Calculated properties

HfZrTi2Ni4Ge4 (Pm) by r2SCAN meta-GGA -> atomic volume 15.7 Å³/atom
orthorhombic Ta2NbAsP2 (Amm2) by DFT-LDA -> atomic volume 15.9 Å³/atom
xenotime YPO4 by DFT-LDA -> atomic volume 11.5 Å³/atom [measured: volume 11.87 Å³/atom (diffraction)]
trigonal Sn2Sb2Te5 (P-3m1) by rVV10 (remark: without LO-TO splitting) -> highest-frequency Γ mode without LO–TO splitting 148 cm⁻¹
BaSrCuGe (R3m) by PET-MAD-S 1.6 (machine-learned potential) -> compression modulus 18 GPa
trigonal Mg6Pd2Al (P-3m1) by DFT (PBEsol) (remark: without LO-TO splitting) -> highest-frequency Γ mode without LO–TO splitting 324 cm⁻¹
V3Hg (Pm-3n) by HSE06 hybrid DFT -> calculated electronic band gap 0.00 eV
Ta2W2Ti (I4mm) by EAM (force field) -> compression modulus 207 GPa
triclinic RbGaGeBrCl5 (P1) by DFT (PBEsol) -> mean bond length at the Cl site for 2-fold coordination 2.524 Å
Al4BAs5 (R3m) by DFT-LDA -> atomic volume 20.5 Å³/atom
monoclinic MnCo3Ni (Cm) by HISS (remark: doubtful: the cell isn't fully relaxed) -> density of states within about 0.4 eV of the Fermi energy 0.172 states/eV per atom, spin polarization near EF 23.59 %, highest spin magnetic moment among all atomic sites 4.221 Bohr magnetons, energy relative to the composition-weighted average of MnNi4 and MnCo4 in their I4/m forms -82.36 meV/atom
1T-NbTe2, at 0.5 gigapascals by HSE06+D3(BJ) -> density of states within about 0.2 eV of the Fermi energy 0.489 states/eV per atom, average Fermi velocity 5.939 10⁵ m/s